According to PBEsol, CaCu3Zn2 (Cmmm) (wavelength: 800, thickness: 10) has a minimum plasma energy over polarizations of 6.23 eV, a ratio of the second-largest to the largest principal plasma energy of 0.80, a R at 800 nm of 88 %, a −ε_1/ε_2 at 800 nm of 2.51, a lightness L* of 89 and a colour coordinate a* of 0.00.
At the HSE06 level, Li3LuF6 (C2/m) shows a theoretical direct band gap of 9.62 eV.
According to PBEsol, CaNi2P2 (I4/mmm) has a ρ_max/ρ_min over crystal directions of 2.00, an intrinsic (phonon-limited) resistivity along the easy transport direction at 300 K of 8.31 μΩ·cm and a square-wire resistivity ρ (w = 8 nm, T = 300 K) of 18.6 μΩ·cm.
According to r²SCAN, Li2PoO3 (C2/m) (remark: without LO-TO splitting) has a top zone-centre optical mode of 517 cm^-1.
According to r2SCAN+rVV10, Hf2BCl2 (P6_3/mmc) has a theoretical bandgap of 0.00 eV.
According to r²SCAN, LiTi2Al5 (I4/mmm) has a heat of formation of -0.37 eV/atom.
At the r²SCAN level, HoScO3 (Pnma) shows a heat of formation of -3.89 eV/atom.
According to PBEsol, CaHo3Ni4B16 (I-4m2) has a ρ of 6.66 g/cc and a total density of states (TDOS) at E_F of 0.18 per eV per atom.
At the r²SCAN level, PdAgH2 (R-3m) shows a heat of formation of 0.02 eV/atom.
According to time-dependent LDA, LiBeCl3 (C2/m) has an energy loss at the strongest EEL peak by time-dependent density functional theory of 21.0 eV.
At the r²SCAN level, Rh3ZnAl2 (P-3m1) shows a min. plasma freq. over all directions of 4.11 eV, an intraband plasma frequency maximised over crystal directions of 5.39 eV, a root-mean-square Fermi speed ⟨v_F²⟩^(1/2) of 7.94 10⁵ m/s, a ρ × λ of 16.9 10⁻¹⁶ Ω m², a resistivity times electron mean free path along the axis where the product is smallest of 15.2 10⁻¹⁶ Ω m² and a worst-axis ρλ product of 22.1 10⁻¹⁶ Ω m².
According to r²SCAN, Tc2AlSi2 (I4/mmm) has a ρ of 7.02 g/cc, an energy relative to competing phases of -1 meV/atom, an E_coh per atom of 5.71 eV/atom and a total density of states (TDOS) at E_F of 0.69 per eV per atom.
At the anisotropic Eliashberg theory in r2SCAN level, La3Pt4Zn4 (Immm) shows a Tc within anisotropic Migdal-Eliashberg theory at the r2SCAN level of 0.5 K.
According to r²SCAN, LiCuSn4Te5 (I-4) has a cell volume per atom of 29.6 A^3/atom.
According to PBE0, KHoS2 (R-3m) (remark: 4f levels left out) has an electronic band gap at the PBE0 level of 3.85 eV.
Measurements on InO(OH) (Pmn21) find a volume of 9.80 Å³/atom (diffraction). According to r²SCAN, indium oxyhydroxide (Pmn2_1) has a cell volume per atom of 10.0 A^3/atom.